Calculated properties

crystal & symmetry & case & theory & calculated energy gap [eV] & expt. \\
\hline
ordered Hf$_{0.5}$Ti$_{0.5}$NiSi & R3m, No. 160 & - & HSE12 & 1.04 & - \\
Bi2 Co1 In6 & P$\bar{6}$2m, No. 189 & - & HSE06 & 0.00 & - \\
Al6 Co5 Ir1 & Cmmm, No. 65 & (010) slab, 18.2-Å-thick slab & HISS & 0.00 & - \\
orthorhombic In$_2$W$_3$O$_{12}$ & - & - & HSE06 & 6.20 & - \\
C3 Cr1 Mo1 W1 & P3m1, No. 156 & - & r2SCAN & 0.00 & - \\
Ga2 S1 Si1 & I$\bar{4}$2d, No. 122 & - & HSE06 & 2.14 & - \\
Ge1 Ni1 Rh1 & F$\bar{4}$3m, No. 216 & - & HSE06 & 0.00 & - \\
Au1 Ti2 & I4/mmm, No. 139 & - & HSE03 & 0.00 & - \\
Mn2Fe2Co2SnSi & P-4m2 & - & HSE06 & 0.00 & - \\
Ag1 Al4 Ge2 Y1 & R$\bar{3}$m, No. 166 & - & HSE06 & 0.00 & - \\
Al1 Te1 & C2/m, No. 12 & - & MVS & 1.57 & - \\
Bi2 Mg1 Zr6 & P$\bar{6}$2m, No. 189 & (10$\bar{1}$0) slab, 20.2-Å-thick slab & HSE06 & 0.00 & - \\
Hf5In3 & - & (110) film, about 11 Å thick ({100} on the underlying cubic axes), with Sn for the outermost In & r2SCAN & 0.00 & - \\
Ag1 Al2 Cu4 Ni1 & R3m, No. 160 & (11$\bar{2}$0) slab, 4.1-Å-thick slab & HSE06 & 0.00 & - \\
As2 Ba1 Li4 & R$\bar{3}$m, No. 166 & (11$\bar{2}$0) slab, 11.1-Å-thick slab & LAK & 1.36 & - \\
As1 Pd2 Te1 & P2$_1$/c, No. 14 & (010) slab, 6.4-Å-thick slab & HSE06 & 0.00 & - \\
As1 Ba1 Cu1 & P2$_1$3, No. 198 & (001) slab, 16.5-Å-thick slab & HSE06 & 1.37 & - \\
Bi3 Sb1 Se6 & P2$_1$/m, No. 11 & (010) slab, 8.2-Å-thick slab & HSE12s & 1.89 & - \\
As3 La8 N1 S3 & R$\bar{3}$m, No. 166 & - & r2SCAN & 0.00 & - \\
Mo1 Pd1 Ta2 & P4/mmm, No. 123 & (110) slab, 4.6-Å-thick slab & PBEsol+DMFT & 0.00 & - \\
Cu3 Sn1 & I4/mmm, No. 139 & (100) slab, 7.7-Å-thick slab & r2SCAN & 0.00 & bulk Cu3 Sn1 (phase not stated): band gap = 0 eV (a metal, no gap) \\
MoCoGa & F-43m & (110) surface, 5.9 Å film & HSE06 & 0.00 & - \\
La3 N1 Zn1 & - & (11$\bar{2}$0) slab, thickness t ≈ 11 Å (ordered-cell indices), Lu substitution at the outermost La sites & HSE06 & 0.00 & - \\
Bi1 C1 Y3 & P6$_3$/mmc, No. 194 & (10$\bar{1}$0) slab, 17.5-Å-thick slab & LDA & 0.00 & - \\
Sn2O3 & R-3 & sheet, 1 layer & sX-LDA & 3.60 & - \\
Cu1 Hf1 Rh1 Zn1 & F$\bar{4}$3m, No. 216 & (110) slab, 8.7-Å-thick slab & HSE06 & 0.00 & - \\
TiNb3C2N2 & I4/mmm & (100) surface, 6.6 Å film & HSE06 & 0.00 & - \\
ordered Ba$_{0.75}$Sr$_{0.25}$ & - & (001) slab, ~14 Å thick ({110} of the parent cubic lattice), outermost Ba replaced by La & PBEsol & 0.00 & - \\
ordered CdSe$_{0.8}$Te$_{0.2}$ & I$\bar{4}$, No. 82 & - & HSE03 & 1.27 & CdSe0.8Te0.2 (alloy, P63mc): band gap = 1.56 eV (film, optical absorption) \\
As1 Cu2 La1 P1 & Cmcm, No. 63 & - & r2SCAN & 0.00 & - \\
Ca2 Cu3 & - & (10$\bar{1}$0) slab, around 11 angstroms thick, outermost calcium swapped out for strontium & r2SCAN & 0.00 & - \\
Al2 As1 In1 P2 & Cm, No. 8 & (010) slab, 4.0-Å-thick slab & HSEsol & 2.76 & - \\